Computed values

[TM] Al8 Mn4 Y1 (I4/mmm), neutral vacant Mn site, 26-atom supercell: near-Fermi-level density of states (DOS, window half-width ≈ 0.4 eV) = 0.694 states/eV per atom
[HSE] Al2 As1 Ga4 Sb5(1 0 0) (C2), 12.8-Å-thick slab: ionisation energy = 5.05 eV
[GGA-PBEsol] Co1 F6 Tl1 (R-3), Sc incorporated on the Co sublattice, sublattice concentration 1/4: substitution energy = -8.90 eV
[MACE-MPA-0 (machine-learned potential)] Ga5 Sn1 Ti4 (P4/m): ΔHf = -0.41 eV/atom
[r²SCAN] P2 Sb2 Ti1 (Amm2) (remark: doubtful: the cell and its end members may not have kept one structure): mixing energy relative to TiP4 and TiSb4 in the Cmmm structure = 20.92 meV per atom
[GGA-PBEsol] Al1 Co1 Fe1 (P3m1), neutral Fe-on-Co antisite defect (14-fold site), 36-atom supercell: near-Fermi-level density of states (DOS, window half-width ≈ 0.4 eV) = 0.767 states/eV per atom, spin polarisation near the Fermi level = 5.45 %, M_tot per cell = 27.14 Bohr magnetons, maximum local spin moment = 2.510 Bohr magnetons
[r²SCAN+D4] Al1 Cd1 La3 S7 (P6_3), neutral S self-interstitial, 24-atom supercell: theoretical largest gap near EF = 2.021 eV, theoretical HOMO-LUMO energy gap ΔEHL = 2.021 eV
[HSE] Al1 Au4 Mg1 Zn2(10-10) (R-3m), 5.2-Å-thick slab: workfunction = 4.54 eV
[r²SCAN] Mg2HgZn5S8 (P3m1), Sb substituting for S (site 3 of 8), 1 in 24: lattice parameter along the a axis = 3.905 Å, cell length c = 25.96 Å, doped-site bond distance d_avg, averaged over the 4 nearest neighbours = 2.633 Å, volumetric strain based on volume per atom = 1.723 %
[HSE] Ag2 Ca1 Zn2(1 0 0) (I4/mmm), 4.1-Å-thick slab: workfunction = 3.64 eV
[HISS+SOC] Au1 K1 S3 (C2/c): theoretical largest gap near EF = 3.161 eV, theoretical HOMO-LUMO energy gap ΔEHL = 3.161 eV
[GGA-PBEsol] Mo1 N4 Ta3(1 1 0) (P2/m), 12.5-Å-thick slab: workfunction = 4.46 eV
[r²SCAN] CoSe2 (C2/m): lattice parameter along the a axis = 17.84 Å, unit cell dimension b = 3.541 Å, cell length c = 4.883 Å, density = 7.007 g/cm³, average nearest-neighbour interatomic distance = 2.349 Å, β angle of the conventional unit cell = 90.33 degrees [observed: CoSe2 (trogtalite, Pa-3): density = 7.12 g/cm³ (calculated from X-ray cell)]
[HSE] In3AlP4 (I-42m), neutral In vacancy (site 2 of 2), 32-atom cell: theoretical largest gap near EF = 1.339 eV, theoretical HOMO-LUMO energy gap ΔEHL = 0.000 eV [observed: In3AlP4 (alloy, P63mc): band gap = 2.05 eV (nanostructure, 300 K, cathodoluminescence)]
[optB88-vdW] Li2VGeO5 (P4/nmm), Mg substituting for Li, 12.5% Mg: M_tot per cell = 5 Bohr magnetons, maximum local spin moment = 1.264 Bohr magnetons
[rVV10] H3Sn2PCO3Cl2 (P-1), Ge incorporated on the P sublattice, sublattice concentration 1/4: substitution energy = 3.53 eV
[r²SCAN] Mo3 W5(10-10) (R32), 4.1-Å-thick slab: near-Fermi-level density of states (DOS, window half-width ≈ 0.2 eV) = 0.969 states/eV per atom
[GGA-PBEsol] Cu4Mo3WO14 (P1) (remark: doubtful: the cell isn't fully relaxed): effective mass of electrons = 2.15 mₑ
[GGA-PBEsol] Ag2 Sr1 Zn1 (R3m): lowest optical-branch frequency at the BZ center (negative for an imaginary mode) = 58.53 cm-1
[r²SCAN] KClF2 (R-3m), (11-20) surface, 10.8 Å film: surface formation energy = 0.19 J m-2
[optB88-vdW] 2H-Ag: volume per atom = 17.9 A^3/atom [observed: volume = 17.81 Å³/atom (diffraction)]
[HSE] Ni6ZnGa8 (R-3), (10-11) surface, 11.1 Å film: theoretical bandgap energy = 0.00 eV
[r²SCAN] Pb2 Se1 Te1 (Pmmm): volume per atom = 32.2 A^3/atom
[HSE] Hf1 Mo1 Si4(1 1 0) (P4/mmm), 4.5-Å-thick slab: near-Fermi-level density of states (DOS, window half-width ≈ 0.2 eV) = 0.318 states/eV per atom